Calculated properties

According to DFT (PBE), Hf<sub>3</sub>Fe<sub>2</sub>Ge<sub>3</sub> (Cmcm) has a cell volume per atom of 16.2 Å3/atom. According to GFN1-xTB (tight binding), Ga<sub>5</sub>AlN<sub>6</sub> (P3m1) (-1.5% biaxial strain in the (0001) plane) has a cell volume per atom of 12.6 Å3/atom. At the r2SCAN meta-GGA level, orthorhombic tridymite (SiO2) (C2221) (+1.6% uniaxial strain along [100]) shows a cell volume per atom of 15.2 Å3/atom. Experiment gives unstrained SiO2 (C2221) a volume of 15.08 Å³/atom (diffraction). At the DFT (PBE) level, TeP<sub>2</sub> (P6<sub>3</sub>/mmc) shows a cell volume per atom of 26.3 Å3/atom. At the DFT (PBE) level, Re2MoO9 (P4/mmm) (+2.4% biaxial strain in the (001) plane) shows a cell volume per atom of 14.3 Å3/atom. According to DFT (PBEsol), ordered PbTe<sub>0.25</sub>Se<sub>0.75</sub> (Pm-3m) (-3.6% uniaxial strain along [111]) has a cell volume per atom of 29.3 Å3/atom. According to rev-vdW-DF2, Ta<sub>2</sub>W<sub>2</sub>Se<sub>5</sub>Te<sub>3</sub> (P3m1) has a cell volume per atom of 23.2 Å3/atom. At the PET-OMAD-S (machine-learned potential) level, Ti<sub>8</sub>C<sub>5</sub> (R-3m) (+1% biaxial strain in the (0001) plane) shows a cell volume per atom of 12.2 Å3/atom. At the SevenNet-l3i5 (machine-learned potential) level, TiYTa<sub>2</sub>O<sub>8</sub> (C2) shows a cell volume per atom of 11.9 Å3/atom. At the PET-MAD-S 1.6 (machine-learned potential) level, LaB6 (Pm-3m) (at 5 GPa) shows a cell volume per atom of 10.0 Å3/atom. Experiment gives LaB6 (Pm-3m) at ambient pressure a volume of 10.26 Å³/atom (diffraction). According to PET-OMAD-S (machine-learned potential), Pt2Mo-type VNi<sub>2</sub> (Immm) (-0.75% biaxial strain in the (010) plane) has a cell volume per atom of 10.9 Å3/atom. When unstrained VNi2 (Immm) is measured, the volume is 11.57 Å³/atom (diffraction). According to WC, NiTiF<sub>6</sub> (Fm-3m) has a cell volume per atom of 14.2 Å3/atom. According to DFT (PBEsol), Mo<sub>2</sub>CrN<sub>3</sub> (R-3) has a cell volume per atom of 9.2 Å3/atom. At the PET-OMat-S (machine-learned potential) level, calcite-type vanadium borate (-2.4% biaxial strain in the (0001) plane) shows a cell volume per atom of 9.2 Å3/atom. Experimentally, unstrained VBO3 (R-3c) has a volume of 8.64 Å³/atom (diffraction). At the DFT (PBE) level, tetragonal SrZrO3 (I4/mcm) (-0.8% uniaxial strain along [001]) shows a cell volume per atom of 14.2 Å3/atom. In the lab, unstrained SrZrO3 (Pnma) shows a volume of 13.79 Å³/atom (diffraction). According to DFT (PBEsol), Pb2HfSnO6 (Pmm2) (+1.6% uniaxial strain along [100]) has a cell volume per atom of 14.0 Å3/atom. According to DFT (PBE), Hf<sub>2</sub>PbSiO<sub>8</sub> (I-4m2) has a cell volume per atom of 12.5 Å3/atom. According to MACE-MPA-0 (machine-learned potential), CdZnSn<sub>2</sub>O<sub>6</sub> (R3) has a cell volume per atom of 12.7 Å3/atom. At the DFT (PBE) level, RbNaH2O2 (Pm) (+1% biaxial strain in the (001) plane) shows a cell volume per atom of 17.6 Å3/atom. According to PBE+D3(BJ), tetradymite-type Sb2SeTe2 (R-3m) (+1.2% uniaxial strain along [0001]) has a cell volume per atom of 29.8 Å3/atom. Measurements on unstrained Sb2SeTe2 (R-3m) find a volume of 30.32 Å³/atom (302 K, diffraction). According to DFT (PBEsol), CsCl-type ScPd has a cell volume per atom of 17.4 Å3/atom. In the lab, it shows a volume of 17.69 Å³/atom (diffraction). At the PET-OMAD-S (machine-learned potential) level, AlIn<sub>2</sub>Ga<sub>3</sub>N<sub>6</sub> (Cm) (+1% uniaxial strain along [100]) shows a cell volume per atom of 12.6 Å3/atom. At the DFT-LDA level, InLiO (P4/mmm) (-1.5% biaxial strain in the (001) plane) shows a cell volume per atom of 12.3 Å3/atom. According to PBE+D3(BJ), HfSnS<sub>3</sub>Se (P3m1) has a cell volume per atom of 22.9 Å3/atom. According to DFT (PBEsol), CaAl<sub>2</sub>ZrO<sub>6</sub> (R32) (at 3 GPa) has a cell volume per atom of 9.7 Å3/atom. According to PET-MAD-S 1.6 (machine-learned potential), cadmium indium telluride (C2) has a cell volume per atom of 36.2 Å3/atom. Experimentally, CdIn2Te4 (I-4) has a volume of 34.10 Å³/atom (diffraction). According to MACE-MPA-0 (machine-learned potential), ordered Mg<sub>0.75</sub>Zn<sub>0.25</sub>O (C2/c) has a cell volume per atom of 9.8 Å3/atom. According to r2SCAN meta-GGA, barium hexaboride (Pm-3m) (-3.6% biaxial strain in the (110) plane) has a cell volume per atom of 10.5 Å3/atom. When unstrained BaB6 (Pm-3m) is measured, the volume is 11.11 Å³/atom (diffraction). According to rVV10, nickel disilicide (I4/mcm) (+2.4% biaxial strain in the (001) plane) has a cell volume per atom of 13.3 Å3/atom. Experiment gives unstrained NiSi2 (Fm-3m) a volume of 13.17 Å³/atom (diffraction). According to r2SCAN+rVV10, AgIn (P-6m2) has a cell volume per atom of 20.2 Å3/atom. At the SevenNet-0 (machine-learned potential) level, ordered Hf<sub>0.25</sub>Zr<sub>0.75</sub>O<sub>2</sub> (Amm2) (-1% biaxial strain in the (001) plane) shows a cell volume per atom of 11.4 Å3/atom. According to DFT (PBE), Ti3C2Si (P63/mmc) has a cell volume per atom of 12.1 Å3/atom. As measured, it has a volume of 12.06 Å³/atom (diffraction).